{"compound": "Co4SiGe", "space_group": "Pmn21", "method": "LDA", "calculated energy band gap [eV]": 0.0}
{"compound": "orthorhombic Cu₃MoNi₃Ru", "space_group": "Amm2, no. 38", "method": "vdW-DF", "calculated energy band gap [eV]": 0.0}
{"compound": "triclinic C₁₄H₁₄Cl₂N₂OZn", "space_group": "P1̄, no. 2", "method": "r²SCAN", "calculated energy band gap [eV]": 2.0}
{"compound": "tetragonal NiZn₃", "space_group": "I4/mmm, no. 139", "system": "in the unit cell of NiAu₃", "method": "r²SCAN", "calculated energy band gap [eV]": 0.0}
{"compound": "rhombohedral Cd₂S₄TeZn₃", "space_group": "R3m, no. 160", "method": "HSE", "calculated energy band gap [eV]": 0.5}
{"compound": "monoclinic C₆H₂₀Cl₂N₂O₁₀", "space_group": "C2/c, no. 15", "system": "at a pressure of 6 GPa", "method": "PBE0-1/3", "calculated energy band gap [eV]": 9.8}
{"compound": "ZnSe", "space_group": "P63/mmc", "lab value": "ZnSe (phase not stated): band gap = 2.7 eV (300 K, direct; zincblende and wurtzite not distinguished)", "method": "HSE06+D3(BJ)", "remark": "doubtful", "calculated energy band gap [eV]": 0.5}
{"compound": "rhombohedral BiSe₃Sn", "space_group": "R3̄, no. 148", "system": "under biaxial strain of +0.8% in the (0001) plane", "method": "HSE06+D3", "calculated energy band gap [eV]": 0.6}
{"compound": "hexagonal tellurium trioxide (TeO₃)", "space_group": "P6₃22, no. 182", "lab value": "TeO3 (VF3-type rhombohedral (phase I, beta-TeO3), R-3c): band gap = 3.25 eV (powder)", "method": "HSE", "calculated energy band gap [eV]": 1.8}
{"compound": "tetragonal AgAl₃Pr", "space_group": "I4mm, no. 107", "system": "under biaxial strain of +0.75% in the (100) plane", "method": "BEEF-vdW", "calculated energy band gap [eV]": 0.0}
{"compound": "orthorhombic FePbSn", "space_group": "Ima2, no. 46", "system": "AFM, alternating (110) planes", "method": "r2SCAN+rVV10", "calculated energy band gap [eV]": 0.0}
{"compound": "LaLuAl2O6", "space_group": "P-3m1", "method": "DD-RSH-CAM", "calculated energy band gap [eV]": 6.4}
{"compound": "rhombohedral AlFeGaSc₄Zn", "space_group": "R3m, no. 160", "method": "MVS", "calculated energy band gap [eV]": 0.0}
{"compound": "Sr3PtIn3Sn2", "space_group": "P-62m", "system": "+0.5% uniaxial strain along [0001]", "method": "r²SCAN", "calculated energy band gap [eV]": 0.0}
{"compound": "H-phase AlCTi₂", "system": "[0001] axis strained uniaxially by +1%", "lab value": "unstrained AlCTi2 (MAX phase, P63/mmc): band gap = 0 eV (a metal, no gap)", "method": "MS-PBEl", "calculated energy band gap [eV]": 0.0}
{"compound": "Sc6S2OSe6", "space_group": "Imm2", "method": "HSE", "calculated energy band gap [eV]": 3.4}
{"compound": "Y3Pd2In7", "space_group": "R-3m", "method": "r²SCAN", "calculated energy band gap [eV]": 0.0}
{"compound": "trigonal CaK₂Se₂", "space_group": "P3̄m1, no. 164", "system": "under biaxial strain of -0.8% in the (101̄0) plane", "method": "r²SCAN", "calculated energy band gap [eV]": 2.6}
{"compound": "SrBiFeNbO6", "space_group": "R3", "system": "-2.25% biaxial strain in the (0001) plane", "method": "GGA-PBEsol", "calculated energy band gap [eV]": 0.0}
{"compound": "Ni2CuSn", "space_group": "Fm-3m", "system": "+3% uniaxial strain along [110], other dimensions held", "method": "optB88-vdW", "calculated energy band gap [eV]": 0.0}
{"compound": "tetragonal LiPt₂Ti", "space_group": "P4/mmm, no. 123", "method": "WC", "calculated energy band gap [eV]": 0.0}
{"compound": "tetragonal Ba₄O₁₂TiZr₃", "space_group": "P4/mmm, no. 123", "system": "at a pressure of 4 GPa", "method": "LDA", "calculated energy band gap [eV]": 1.8}
{"compound": "orthorhombic GeNi₃Si₂Ti₃", "space_group": "Imm2, no. 44", "method": "HSE", "calculated energy band gap [eV]": 1.0}
{"compound": "tetragonal PdTi", "space_group": "P4/nmm, no. 129", "method": "HSE", "calculated energy band gap [eV]": 0.0}